## beta-MnS (space group F-43m, No. 216)
PBE0 results
highest zone-center phonon frequency with LO-TO splitting: 346 cm⁻¹
Γ-point LO phonon wavenumber: 346 cm⁻¹

## rock-salt EuSe (space group Fm-3m, No. 225)
r2SCAN results
cell parameter a: 6.092 angstrom
experiment: a = 6.192 Å (B1)

## alpha-TeO2, r2SCAN-optimized structure
QSGW with the vertex results
computed direct gap Eg^dir: 5.23 eV
experiment: smallest direct gap 3.79 eV (alpha-TeO2 (paratellurite), powder, diffuse reflectance spectroscopy)

## anatase TiO2 (space group I41/amd, No. 141)
revPBE+D3 results
remark: the highest polar mode's
νTO(Γ): 421 cm⁻¹

## AlVTe2O8 (space group P21/c, No. 14), r2SCAN+rVV10 optimized structure
PBEsol with its own U and V results
computed band gap Eg: 3.42 eV
experiment: band gap 2.9 eV (UV-vis diffuse reflectance)

## plattnerite (PbO2)
HSE06, corrected for spin-orbit coupling results
enthalpy of formation: -0.66 eV per atom
experiment: formation enthalpy -277.4 kJ/mol (tetragonal, 298 K)

## HgCl (space group I4/mmm)
PET-OMAD, harmonic, on a structure that the potential relaxed and DFT didn't results
remark: without LO-TO splitting
highest-frequency Γ mode without LO–TO splitting: 268 cm⁻¹
experiment: highest zone-centre phonon 275 cm⁻¹ (Raman scattering)

## Mg3Sb2 (space group P-3m1, No. 164)
PBE0 results
computed direct gap Eg^dir: 2.35 eV

## BaZnF4 (space group Cmc21)
r2SCAN0 results
static εr: 11.6

## B1 CaS
HSEsol results
enthalpy of formation: -2.37 eV per atom
experiment: formation enthalpy -480 kJ/mol (298 K)

## half-Heusler MnPtSn (space group F-43m)
BLYP results
average volume per atom: 21.1 Å^3/atom
experiment: volume 20.47 Å³/atom (diffraction)

## L21 Ru2MnSi
rVV10 results
cell parameter a: 5.944 angstrom
experiment: a = 5.887 Å (powder)